WO3 (P-421m), -1.6% uniaxial strain along [001] by r²SCAN → lattice parameter a 7.639 Å, cell parameter along the c axis 3.829 Å, crystallographic density Dx 6.892 g cm⁻³, average nearest-neighbor distance 1.802 Å, minimum first-shell coordination distance d_min of W 1.797 Å, longest W–X distance (X = first-shell neighbor) 2.050 Å [experiment: unstrained WO3 (P21/c): density 7.16 g/cm³ (specific gravity)]
Cs1 H5 K1 N1 (Cm, no. 8) by HSE → lattice parameter a 9.704 Å, lattice constant b 4.202 Å, cell parameter along the c axis 7.601 Å, crystallographic density Dx 2.126 g cm⁻³, average nearest-neighbor distance 1.729 Å, angle β between the conventional lattice vectors a and c 105.6 °
C8H26Al2N4 (P-1, no. 2), under an applied pressure of 4.5 GPa by HSE06+D3 → lattice parameter a 5.627 Å, lattice constant b 6.345 Å, cell parameter along the c axis 8.103 Å, crystallographic density Dx 1.441 g cm⁻³, average nearest-neighbor distance 1.174 Å, minimum first-shell coordination distance d_min of H 1.087 Å
Al7 Mg1 Sr2 (P-4m2, no. 115) by GGA-PBEsol → lattice parameter a 4.422 Å, cell parameter along the c axis 11.47 Å, crystallographic density Dx 2.875 g cm⁻³, average nearest-neighbor distance 2.797 Å
Cs2H2SSe (P-1) by r²SCAN → lattice parameter a 7.403 Å, lattice constant b 7.413 Å, cell parameter along the c axis 7.957 Å, crystallographic density Dx 3.199 g cm⁻³, average nearest-neighbor distance 2.035 Å, minimum first-shell coordination distance d_min of S 1.343 Å
Ba2GeO2S2 (P21/m) by r²SCAN → lattice parameter a 6.651 Å, lattice constant b 6.208 Å, cell parameter along the c axis 8.016 Å, crystallographic density Dx 4.675 g cm⁻³, average nearest-neighbor distance 2.176 Å, angle β between the conventional lattice vectors a and c 107.9 °
Hf3 Pt1 Sb2 Zr3 (P-62m, no. 189), (0001)-plane biaxial strain: +1% by r²SCAN → lattice parameter a 7.869 Å, cell parameter along the c axis 3.664 Å, crystallographic density Dx 10.55 g cm⁻³, average nearest-neighbor distance 2.866 Å, minimum first-shell coordination distance d_min of Hf 2.684 Å, longest Hf–X distance (X = first-shell neighbor) 2.684 Å
N2 Sc3 Y1 (P63/mmc, no. 194), under an applied pressure of 2 GPa by r²SCAN → lattice parameter a 3.226 Å, cell parameter along the c axis 22.06 Å, crystallographic density Dx 4.205 g cm⁻³, average nearest-neighbor distance 2.385 Å, minimum first-shell coordination distance d_min of Sc 2.199 Å, longest Sc–X distance (X = first-shell neighbor) 2.288 Å
S2 Se2 Sn1 Zr1 (Cm, no. 8), (010)-plane biaxial strain: +1.5% by r²SCAN → lattice parameter a 13.34 Å, lattice constant b 7.503 Å, cell parameter along the c axis 7.622 Å, crystallographic density Dx 4.568 g cm⁻³, average nearest-neighbor distance 2.600 Å, minimum first-shell coordination distance d_min of Sn 2.602 Å
MnPdSb4 (P2/m), spins 90° spiral by GGA-PBEsol → lattice parameter a 5.807 Å, lattice constant b 3.345 Å, cell parameter along the c axis 6.620 Å, crystallographic density Dx 8.375 g cm⁻³, average nearest-neighbor distance 2.579 Å
TiAl2 (I41/amd), +2% biaxial strain in the (001) plane by r²SCAN → lattice parameter a 4.027 Å, cell parameter along the c axis 23.88 Å, crystallographic density Dx 3.494 g cm⁻³, average nearest-neighbor distance 2.738 Å, minimum first-shell coordination distance d_min of Ti 2.741 Å, longest Ti–X distance (X = first-shell neighbor) 3.013 Å [experiment: unstrained TiAl2 (I41/amd): density 3.512 g/cm³ (X-ray density); unstrained TiAl2 (η, HfGa2 type, I41/amd): a = 3.971 Å]
HfPtGe (Pnma) by r²SCAN → lattice parameter a 6.636 Å, lattice constant b 3.962 Å, cell parameter along the c axis 7.663 Å, crystallographic density Dx 14.71 g cm⁻³, average nearest-neighbor distance 2.590 Å, minimum first-shell coordination distance d_min of Hf 2.754 Å [experiment: a = 6.603, b = 3.95, c = 7.617 Å (quoted from experiment, on the paper's own axes)]
Ba7 N2 Sb3 (I4/mmm, no. 139), under an applied pressure of 3 GPa by r²SCAN → lattice parameter a 5.255 Å, cell parameter along the c axis 28.72 Å, crystallographic density Dx 5.672 g cm⁻³, average nearest-neighbor distance 2.924 Å, minimum first-shell coordination distance d_min of Ba 2.628 Å, longest Ba–X distance (X = first-shell neighbor) 2.978 Å
Eu3Hf2S7 (Cccm) by PBE+U → lattice parameter a 7.069 Å, lattice constant b 24.61 Å, cell parameter along the c axis 6.959 Å
TiZr2S5Se (Cm), -1.5% biaxial strain in the (001) plane by r2SCAN+D3(BJ) → lattice parameter a 13.07 Å, lattice constant b 3.558 Å, cell parameter along the c axis 8.639 Å, crystallographic density Dx 4.017 g cm⁻³, average nearest-neighbor distance 2.497 Å, minimum first-shell coordination distance d_min of S 2.424 Å
Al1 Au1 (P21/m, no. 11), +1.5% uniaxial strain parallel to [001] by r²SCAN → lattice parameter a 6.355 Å, lattice constant b 3.310 Å, cell parameter along the c axis 6.537 Å, crystallographic density Dx 10.83 g cm⁻³, average nearest-neighbor distance 2.601 Å, minimum first-shell coordination distance d_min of Au 2.591 Å [experiment: unstrained Al1 Au1 (distorted MnP (B31) type, P21/m): density 11 g/cm³ (X-ray density, Guinier X-ray diffraction)]